Crystal	Symmetry	Case	measured	Method	Remark	Result
silver diphosphide (AgP2)	P21/c, monoclinic	(001) in-plane biaxial strain of +2%, no out-of-plane cell relaxation	-	HSE06@PBE	-	computed energy gap 1.15 eV
In3PAsSb	Imm2, orthorhombic	biaxially strained by -0.75% in the (001) plane	-	PBE	-	maximum first-shell bond length around arsenic 2.677 Å; lattice strain Δd/d_0 of the (001) planes 0.793 %
Y2GaSn2As	Amm2, orthorhombic	-	-	LDA	-	mean density of states in a window of roughly ±0.2 eV centred on E_F 0.427 states/eV per atom
ordered Ge0.25Si0.75O2	P3, trigonal	-	-	HSE06+D3(BJ)	-	computed E_g^dir 6.674 eV
ordered Sn0.3Si0.7	R3m, rhombohedral	biaxially strained by -0.75% in the (0001) plane	-	PBEsol	-	mean atomic volume 23.8 A^3/atom
WMoS3Se	P3m1	+2% biaxial strain in the (0001) plane, other dimensions held	-	PBE+D3(BJ)	without LO-TO splitting	ω_max(Γ) 434 1/cm
ordered Ba0.5Sr0.5TiO3	P4/mmm, tetragonal	biaxially strained by -3% in the (110) plane	-	PET-MAD-S 1.6 (machine-learned potential)	-	strain energy E_s 27.44 meV per atom; mean in-plane stress σ_∥ (positive = tensile) -12.52 GPa
Sr2NbSnO6	P4/mmm, tetragonal	-	-	PBE	doubtful: it includes the strain energy of another functional's geometry	E_f -2.47 eV per atom
BiVTe4	Cmmm, orthorhombic	at a pressure of 0.5 GPa	-	PBE	-	magnetic moment per atom 0.14 μB/atom
LaNiSi	I41md, tetragonal	biaxially strained by -2% in the (001) plane	-	PBE	-	mean density of states in a window of roughly ±0.2 eV centred on E_F 0.725 states/eV per atom
HfMoCN	P3m1	-	-	WC	-	mean density of states in a window of roughly ±0.2 eV centred on E_F 0.357 states/eV per atom; ⟨v_F⟩ 3.951 10⁵ m/s
BiSbSeTe2	-	sheet, +0.5% biaxial strain in its plane	-	PET-OMat-S (machine-learned potential)	-	lowest optical phonon frequency at Γ (imaginary shown as negative) 39.16 1/cm
TiMo2PtS8	P3m1, trigonal	biaxially strained by +2% in the (0001) plane	-	GFN1-xTB (tight binding)	doubtful: it relaxed to a cell whose proportions differ from the given one's by over 8%	computed energy gap 0.00 eV
CuScCl4	P2/m, monoclinic	constrained to the CuInCl4 lattice	-	r2SCAN	doubtful	hole effective mass (harmonic mean over directions) 2.409 m0
ordered BaZr0.5Ti0.5O3	P4/mmm, tetragonal	biaxially strained by +1% in the (100) plane	-	PBEsol	doubtful	average electron effective mass 0.67 m0
InGaNSb	P3m1, trigonal	-	-	MACE-MPA-0 (machine-learned potential)	-	mean atomic volume 22.4 A^3/atom
ordered Hg0.5Zn0.5S0.5Te0.5	R3m, rhombohedral	-	-	Stillinger-Weber (force field)	-	mean atomic volume 26.0 A^3/atom
Hf4Ti4Si5	Cmmm	+3% biaxial strain in the (001) plane	-	WC	-	mean density of states in a window of roughly ±0.4 eV centred on E_F 0.985 states/eV per atom
NaZn2Ge2	I4/mmm, tetragonal	uniaxially strained by +2% along [001], zero transverse strain	-	MACE-MPA-0 (machine-learned potential)	-	strain energy E_s 1.999 meV per atom; stress along the uniaxial loading direction (positive for tension) 1.572 GPa
InBSCl4	F-43m, cubic	-	-	PET-MAD-S 1.6 (machine-learned potential)	-	mean atomic volume 25.5 A^3/atom
MoSSe	P-3m1, trigonal	-	MoSSe (P3m1): optical gap 1.78 eV (film, 1 layer, 0 K, photoluminescence of the neutral exciton)	r2SCAN	-	computed energy gap 0.68 eV
Cr3GeO8	Pmmm	-	-	PBE	-	E_f -1.81 eV per atom
iodine(III) fluoride (IF3)	Cmc21, orthorhombic	strained +1.5% in shear between [001] and [010]	-	revTPSS	-	hole effective mass (harmonic mean over directions) 1.458 m0
Ba2BiTaO6	C2/m	-	-	PBEsol	-	mean atomic volume 15.7 A^3/atom